Simulation summary

r2SCAN meta-GGA gives chalcopyrite CuGaS2 (space group I-42d) a κ_lat along the a axis at room temperature from the phonon Boltzmann equation in r2SCAN of 10.58 W/m-K, a κ_ph(300 K) parallel to b from the Peierls–Boltzmann equation at the r²SCAN level of 10.58 W/m-K, a c-axis lattice thermal conductivity at room temperature from the Boltzmann transport equation with r2SCAN of 12.00 W/m-K, a Λ at κ_cum/κ_L = 0.5 (r2SCAN phonon BTE, 300 K) of 217.6 nm, an average lattice thermal conductivity κ_L at room temperature without isotope scattering (Boltzmann transport equation, r2SCAN) of 11.13 W/m-K and a four-phonon scattering fraction for heat-carrying modes at room temperature from the Boltzmann transport equation with r2SCAN of 13.6 %. Measurements on it find a thermal conductivity of 9.3 W/(m K) (295 K). r2SCAN meta-GGA gives the triclinic Ge1 Na1 Te2 (100) surface (space group P-1) (remark: may be polar) a surface energy per unit area of 0.20 J/m². r²SCAN, with a whole hole gives quadruple perovskite SrCu3Sn4O12 a full-core-hole (FCH) O 1s photoabsorption cross section at the lowest-energy peak of 0.261 Mb, a photon energy of the first O K-edge NEXAFS peak (FCH) of 530.12 eV, a first inflection point of the O K-edge with a full core hole of 529.7 eV and an O K-edge XANES main peak position with a full core hole of 535.3 eV. r2SCAN meta-GGA gives hexagonal Cd1 Gd1 Sn1 (space group P-62m) an atomic volume of 25.8 Å³ per atom. B3LYP gives alpha-cristobalite gallium(III) phosphate an optical permittivity ε_opt of 2.27, a lowest optical phonon frequency at Γ of 48 1/cm and a maximum phonon frequency ω_max at Γ (with NAC) of 1214 1/cm. When GaPO4 (P3121) is measured, the electronic permittivity is 2.57 (optical). Boltzmann equation in r²SCAN gives tetragonal Ag2 B1 Ga1 Te4 (space group I-4) a fractional contribution of intermode tunnelling to κ_ph at room temperature from the phonon Boltzmann equation in r2SCAN of 8.00 %, a ratio of maximum to minimum directional lattice thermal conductivity at room temperature from the Boltzmann transport equation with the r2SCAN functional of 1.12, a minimum over directions of the lattice thermal conductivity κ_l at room temperature from r2SCAN Boltzmann transport of 1.11 W/m-K, an average phonon broadening relative to mode frequency at room temperature from the BTE with the r2SCAN functional of 3.20 % and a direction-averaged lattice contribution to the thermal conductivity at room temperature from Boltzmann transport theory at the r2SCAN level of 1.20 W/m-K. r2SCAN meta-GGA gives the B27 titanium monosilicide (211) surface a vacuum work function of 4.07 eV. DFT (PBEsol) predicts that tetragonal Ir2 P1 Y1 (space group I41/amd) has a theoretical VBM–CBM gap of 0.00 eV. r2SCAN meta-GGA gives orthorhombic Al1 Dy2 Ge1 (space group Amm2) (remark: 4f moments left out) a maximum on-site magnetic moment of 0.10 μB, a spontaneous magnetization of 0.00 T, an abs((N_↑ − N_↓)/(N_↑ + N_↓)) at E_F of 0.00 % and a ferromagnetic stabilization energy relative to the lowest competing magnetic order of -10 meV per magnetic atom. r2SCAN meta-GGA predicts that rhombohedral MgHfO3 (magnesium hafnate) (space group R3c) has a highest principal lattice thermal conductivity (LTC) at room temperature from an r2SCAN phonon BTE calculation of 13.54 W/m-K and a r2SCAN isotope effect P = (κ_pure − κ_nat)/κ_nat on the lattice thermal conductivity at room temperature of 0.84 %. r2SCAN meta-GGA predicts that Zr4Ir2N (space group Fd-3m) has a transport spin polarization (negative if minority spins dominate) of 0.00 %, an ω_p,min over all directions of 2.15 eV, a free-carrier plasma frequency along the direction where it is highest of 2.15 eV, a ρλ product of 23.9 10⁻¹⁶ Ω m², a best-axis ρλ product of 23.9 10⁻¹⁶ Ω m² and a ρ_0λ along the worst transport axis of 23.9 10⁻¹⁶ Ω m². r²SCAN+rVV10 predicts that monoclinic Ga1 La2 N3 (space group C2/c) has a formation energy per atom of -1.33 eV atom⁻¹. Boltzmann equation in r²SCAN, with Sc's mass set to 138.9 gives CaSc4Si3O13 (space group P63) (temperature: 300, mass of: Sc, mass: 138.9) a Tr(κ_ph)/3 at room temperature from the phonon Boltzmann equation at the r2SCAN level, with one atomic species assigned a different mass of 2.95 W/m-K, a lattice thermal conductivity along the most conductive direction at room temperature (BTE, r2SCAN, atomic mass of one element changed) of 3.86 W/m-K, a smallest principal component of the lattice thermal conductivity tensor at room temperature from the Boltzmann transport equation with r²SCAN and a modified mass for one element of 2.49 W/m-K, a κ_lat anisotropy ratio (max/min) at room temperature from the r2SCAN phonon BTE with mass substitution on a single element of 1.55, an isotopically pure average lattice thermal conductivity at room temperature (r2SCAN, BTE, one element's mass changed) of 2.96 W/m-K and a mean phonon Γ/ω at room temperature (r2SCAN BTE, atomic mass of one species altered) of 2.10 %. r2SCAN meta-GGA predicts that tetragonal Bi1 N1 O1 U2 (space group I-4m2) has a formation energy per atom of -1.93 eV atom⁻¹. r²SCAN, for the best-conducting or the mean polarisation gives rhombohedral Bi1 Zr5 (space group R32) (remark: above a zero of ε1 at 0.31 eV that is too damped to count) a lowest plasmon energy (best-conducting or mean polarization) of 16.49 eV. r2SCAN meta-GGA gives the alpha-aluminium trifluoride (01-12) surface (space group R-3c) (remark: may be polar) a surface energy per unit area of 2.73 J/m². r²SCAN, from the optical spectrum predicts that Nb4AlC3 (space group P63/mmc) has a Drude plasma frequency of 3.05 eV. r²SCAN, with independent particles predicts that rhombohedral Al4 Co2 Mn1 (space group R-3m) has a k_film(365 nm) of 2.06 and an index of refraction of the film at 365 nm of 2.88. r2SCAN meta-GGA gives the hexagonal Ag1 Ba1 Zn1 (11-24) surface (space group P63/mmc) a vacuum work function of 2.56 eV. r2SCAN meta-GGA predicts that rhombohedral O2 Pr1 Rb1 (space group R-3m) has a mass per unit volume of 5.56 g/cm³ and an E_compound − E_competing phases of -106 meV atom⁻¹. r2SCAN meta-GGA predicts that trigonal As2 O6 Sr1 (space group P-31m) has an electron density-of-states effective mass of 0.48 m0, a hole density-of-states effective mass of 17.34 m0, a smallest splitting between the lowest and next conduction bands near the conduction band minimum of 1.68 eV, a m*_e along the lightest axis of 0.43 m0, a heaviest principal electron mass of 0.63 m0 and an absolute CBM offset between spin channels of 0.00 eV. phonons at Γ and the response to a field (r²SCAN) predicts that monoclinic Ag2 Al2 S3 Te1 (space group C2) has an ε_static as supplied to AMSET of 8.4 and an effective phonon energy for polar optical scattering of 35 meV. r2SCAN meta-GGA predicts that monoclinic Ir1 Ni1 Tb2 (space group P21/m) has a bulk modulus B of 96 GPa. HSE06 hybrid DFT predicts that tetragonal Al1 In3 P4 (space group I-42m) (temperature: 300, grain: 20) has a lattice thermal conductivity along the most conductive direction at room temperature from the Boltzmann transport equation with HSE06 of 39.42 W/m-K, a direction-averaged LTC in the isotopically pure limit at room temperature (phonon BTE at the HSE06 level) of 38.75 W/m-K, a relative contribution of four-phonon processes to the scattering of heat-carrying modes at room temperature, from the Boltzmann transport equation with HSE06 of 15.1 %, a mean free path above which phonons carry half of the heat at room temperature (Boltzmann transport, HSE06) of 666.7 nm, an a-axis lattice thermal conductivity at room temperature (BTE, HSE06) of 39.42 W/m-K and a lattice thermal conductivity along the b axis at room temperature from the Boltzmann transport equation with HSE06 of 39.42 W/m-K. HSE06 with spin-orbit coupling where it matters, over all directions predicts that triclinic Au1 Ga1 S3 Zn1 (space group P1) has an electron effective mass of 0.28 m0. rev-vdW-DF2 gives rhombohedral Cs2 Re2 S5 (space group R-3c) an atomic volume of 28.9 Å³ per atom. As measured, it has a volume of 29.16 Å³/atom (diffraction). HSE06 with spin-orbit coupling where it matters, over all directions gives tetragonal Ag1 Al3 As2 Te2 (space group P-4m2) an electron effective mass of 0.42 m0. r2SCAN meta-GGA predicts that 1T-zirconium disulphide (carriers: electrons, per-atom: 0.1) has a superconducting critical temperature T_c with 0.1 added electrons per atom in r2SCAN of 0.7 K, a superconducting T_c from an anisotropic r2SCAN calculation with 0.1 extra electrons/atom of 0.8 K, a λ (r2SCAN, electron doping of 0.1 e/atom) of 0.39 and a r2SCAN logarithmically averaged phonon energy ħω_log with 0.1 added electrons per atom of 18.7 meV. G₀W₀@r²SCAN gives orthorhombic Al10 Rh2 Sr1 (space group Cmcm) a G0W0 electron lifetime at 2 eV of 13.4 fs, an electron λ_inel (2 eV, G₀W₀) of 6.1 nm, an electron λ_inel (5 eV, G₀W₀) of 1.3 nm, a G0W0 quasiparticle lifetime of holes 2 eV below the Fermi level of 15.0 fs and an inelastic scattering length of holes at 2 eV in the G0W0 approximation of 5.15 nm. r²SCAN+rVV10 gives Sc5Si2Te (space group I4/mcm) a mass per unit volume of 4.14 g/cm³, an E_compound − E_competing phases of 43 meV atom⁻¹, a cohesive energy per atom of 5.01 eV atom⁻¹ and a Fermi-level density of states of 0.73 per eV per atom. DFT (PBEsol) predicts that tetragonal La4 Se3 Tl1 (space group I4/mmm) has an atomic volume of 28.9 Å³ per atom. linear response in r²SCAN gives orthorhombic As4 Ni4 Sc3 (space group Immm) a dimensionless e-ph coupling constant of 0.25.